DFT results

## rhombohedral InAl3O6 (R3, rhombohedral)
LAK results
remark: doubtful: it includes the strain energy of another functional's geometry
ΔH_f: -2.93 eV/atom

## orthorhombic CuAlSSe (Pmm2, orthorhombic)
rSCAN results
calculated smallest direct gap: 1.532 eV

## L10 MnGa (P4/mmm), at 9 GPa
PBE results
total magnetic moment per atom: 1.20 μB/atom

## trigonal Hg2SeTe (P3m1, trigonal)
SevenNet-l3i5 (machine-learned potential) results
volume per atom: 34.1 Å³/atom

## rhombohedral Cr6PGe5 (R32, rhombohedral)
SevenNet-l3i5 (machine-learned potential) results
remark: doubtful: it relaxed to a cell whose proportions differ from the given one's by over 8%
lowest zone-center optical phonon frequency (negative if imaginary): 63.51 1/cm

## orthorhombic SnPbGe2 (Pmm2, orthorhombic), +3% shear, axes [010] and [100]
r2SCAN results
electronic DOS in a window of about ±0.2 eV centered on the Fermi energy: 0.147 states/eV per atom
strain energy E_s: 1.523 meV per atom
shear stress component: 0.534 GPa

## cubic MnZn (Pm-3m, cubic), +1% (110) biaxial strain
WC results
volume per atom: 12.9 Å³/atom
experimental value: unstrained MnZn (Pm-3m): volume = 14.47 Å³/atom (diffraction)

## rock-salt InSb (Fm-3m)
PBE results
elastic modulus C44: 4.63 GPa

## SnSe2, 2D sheet
LDA results
calculated band gap E_g: 0.72 eV

## orthorhombic Cu2GeSe3 (Imm2)
r2SCAN results
volume per atom: 21.6 Å³/atom
experimental value: Cu2GeSe3 (Cc): volume = 21.48 Å³/atom (293 K, diffraction)

## orthorhombic Sb2Se3, +2% (100) biaxial strain
vdW-DF results
calculated band gap E_g: 0.99 eV
experimental value: unstrained Sb2Se3 (orthorhombic, (Sb2Se3)n ribbons along c, Pnma): band gap = 1.29 eV (single crystal, 300 K, optical absorption)

## rhombohedral FeVO3 (R3c, rhombohedral)
PBEsol results
remark: doubtful
volume per atom: 9.7 Å³/atom

## tetragonal PbSi2Ge3 (I-4m2, tetragonal), ordered, space group I-4m2
PW91 results
electronic DOS in a window of about ±0.4 eV centered on the Fermi energy: 0.130 states/eV per atom

## Ta3Se4S2, 2D sheet
LDA results
electronic DOS in a window of about ±0.2 eV centered on the Fermi energy: 0.519 states/eV per atom

## monoclinic TaNbAs2O10 (Pm, monoclinic)
PBE results
mean distance d_avg of the 5 nearest atoms from the As site: 1.854 Å

## tetragonal YOCl, +3% biaxial strain parallel to (001), zero out-of-plane strain
GW (G0W0@PBEsol) results
calculated band gap E_g: 7.11 eV

## CoPtNi2Si4 (Pm), +2% biaxial strain in the (010) plane
PBE results
a-axis length: 5.359 Å
lattice parameter b: 3.281 Å
lattice parameter c: 11.87 Å
ρ: 7.699 g/cm3
average nearest-neighbour interatomic distance: 2.317 Å
d_min(Co–first shell): 2.276 Å

## wurtzite SiGe, -4.5% uniaxial deformation along [11-20]
Tersoff (force field) results
remark: without LO-TO splitting
highest phonon wavenumber at q = 0 (without LO–TO splitting): 471 1/cm
experimental value: Si0.5Ge0.5 (diamond-type random alloy, Fd-3m): highest zone-centre phonon = 490 cm⁻¹ (film, 300 K, Raman scattering)

## VTi3Si8 (Pmm2)
SCAN results
electronic DOS in a window of about ±0.4 eV centered on the Fermi energy: 0.329 states/eV per atom

## C15 ScAl2
r2SCAN results
volume per atom: 18.0 Å³/atom

## rhombohedral Ga2PSb (R3m, rhombohedral)
PBEsol results
electronic DOS in a window of about ±0.2 eV centered on the Fermi energy: 0.051 states/eV per atom

## monoclinic MnZnAl4Te8 (C2, monoclinic)
PBEsol results
a-axis length: 13.46 Å
lattice parameter b: 5.890 Å
lattice parameter c: 11.77 Å
ρ: 4.938 g/cm3
average nearest-neighbour interatomic distance: 2.641 Å
conventional unit cell angle β: 115.9 °

## FeBr2, 2D sheet, biaxial strain ε_∥ = +2%
r2SCAN results
workfunction: 5.37 eV

## monoclinic PtP2SnSe6 (C2, monoclinic), +1% uniaxial deformation along [001]
PBE results
harmonic mean of the directional hole effective masses: 2.102 m₀

## rock-salt InN
CHGNet 0.3.0 (machine-learned potential) results
polycrystalline longitudinal sound velocity: 4.230 km/s
isotropic aggregate V_S: 2.063 km/s
elastic-constant Debye temperature T_D: 291.9 K
experimental value: InN (P63mc): Debye temperature = 660 K (298 K)

## trigonal Pb2CdCl6 (P3m1, trigonal)
LDA results
harmonic mean of the directional hole effective masses: 0.946 m₀
G_H: 9.53 GPa
polycrystalline Young's modulus (Hill): 25.28 GPa
elastic modulus C11: 44.30 GPa
elastic modulus C12: 24.57 GPa

## CuAu-ordered InGaSb2, +2% (001) biaxial strain
PBEsol results
lowest zone-center optical phonon frequency (negative if imaginary): 43.28 1/cm

## IrCo2Ni (P4/mmm), at 8 GPa
PBE results
remark: without LO-TO splitting
highest phonon wavenumber at q = 0 (without LO–TO splitting): 256 1/cm

## orthorhombic ZrSi2O6 (C222, orthorhombic), -3% uniaxial deformation along [010]
PBEsol results
a-axis length: 5.208 Å
lattice parameter b: 9.622 Å
lattice parameter c: 6.111 Å
ρ: 2.640 g/cm3
average nearest-neighbour interatomic distance: 1.658 Å
d_min(Zr–first shell): 1.944 Å

## beta-Si3N4 (P63/m, hexagonal)
WC results
volume per atom: 10.5 Å³/atom
experimental value: volume = 10.39 Å³/atom (200 K, diffraction)

## tetragonal Ti2PdZn (P4/mmm, tetragonal), -3% (001) biaxial strain
PBEsol results
a-axis length: 3.094 Å
lattice parameter c: 6.248 Å
ρ: 7.429 g/cm3
average nearest-neighbour interatomic distance: 2.684 Å
d_min(Zn–first shell): 2.681 Å
first-shell Zn bond distance (max.): 3.124 Å

## orthorhombic ZrTi2N3 (Immm, orthorhombic), -2% uniaxial deformation along [010]
optB88-vdW results
volume per atom: 10.5 Å³/atom